DFT results

PBE predicts that In3PAs2 in #156 (-1% uniaxial strain parallel to [0001]) (remark: without LO-TO splitting) has a maximum zone-center phonon frequency (no LO-TO splitting) of 295 1/cm.
PBEsol gives PdCo in #221 a calculated density of 10.63 g cm⁻³, an average nearest-neighbor distance ⟨dNN⟩ of 2.560 angstrom, a cell parameter a of 2.956 angstrom and a minimum distance from Pd to any other atom of 2.560 angstrom.
LDA gives C in Fd-3m (+1% biaxial strain in the (001) plane) a computed lowest direct band-gap energy E_dir of 5.260 eV. In experiments on unstrained C (diamond, Fd-3m), the smallest direct gap is 7.4 eV (298 K).
LDA gives CoP (cobalt monophosphide) in #225 a cell volume per atom of 11.7 Å³ per atom. Measurements on CoP (Pnma) find a volume of 11.66 Å³/atom (diffraction).
rev-vdW-DF2 predicts that a 2D sheet of MoS2 (molybdenum(IV) sulfide) (in-plane strain: +1.5%, biaxial) has a valence band maximum below the vacuum level of 5.85 eV.
PBEsol predicts that Ag3Cu2Cl5 in C2/m has a cell parameter a of 13.16 angstrom, a lattice parameter b of 4.107 angstrom, a unit cell dimension c of 8.875 angstrom, a calculated density of 4.925 g cm⁻³, an average nearest-neighbor distance ⟨dNN⟩ of 2.392 angstrom and an angle between the a and c axes of the conventional cell of 118.0 °.
r²SCAN+rVV10 gives WMo3S8 in Pmm2 (+2% biaxial strain in the (010) plane) an electron effective mass of 0.59 m_e.
WC predicts that VRuLa2O6 in #123 (7.5 GPa) (remark: doubtful) has a magnetic moment of 0.11 μB/atom.
SCAN predicts that Hf4C3N in #166 has a density of states within about 0.2 eV of the Fermi energy of 0.142 states/eV per atom.
PBEsol gives MoWO6 in #25 (biaxial ε∥ = -3%, (001) plane) a cell parameter a of 3.657 angstrom, a lattice parameter b of 7.273 angstrom, a unit cell dimension c of 4.095 angstrom, a calculated density of 5.729 g cm⁻³, an average nearest-neighbor distance ⟨dNN⟩ of 1.792 angstrom and a shortest W–neighbor distance in the first coordination shell of 1.746 angstrom.
GFN1-xTB (tight binding) gives zinc-blende SiGe in F-43m (+2.4% biaxial strain in the (110) plane, other dimensions held) (remark: without LO-TO splitting) a maximum zone-center phonon frequency (no LO-TO splitting) of 309 1/cm. When Si0.5Ge0.5 (diamond-type random alloy, Fd-3m) is measured, the highest zone-centre phonon is 490 cm⁻¹ (film, 300 K, Raman scattering).
SevenNet-0 (machine-learned potential) predicts that AlGaScInS6 in #146 has a cell volume per atom of 20.0 Å³ per atom.
LDA gives HfTiSi2 in Cmmm a cell parameter a of 3.700 angstrom, a lattice parameter b of 4.368 angstrom, a unit cell dimension c of 7.553 angstrom, a calculated density of 7.686 g cm⁻³ and an average nearest-neighbor distance ⟨dNN⟩ of 2.609 angstrom.
LDA (VWN) predicts that HfSnS4 in P3m1 (remark: doubtful) has a directionally averaged hole effective mass (harmonic mean) of 0.887 m_e.
r2SCAN predicts that NbHfN2 in #123 (remark: doubtful: it includes the strain energy of another functional's geometry) has a ΔHf of -1.50 eV atom⁻¹.
r²SCAN+rVV10 gives In6Se7 in #11 a cell volume per atom of 25.8 Å³ per atom. Measurements on In6Se7 (P21) find a volume of 25.55 Å³/atom (diffraction).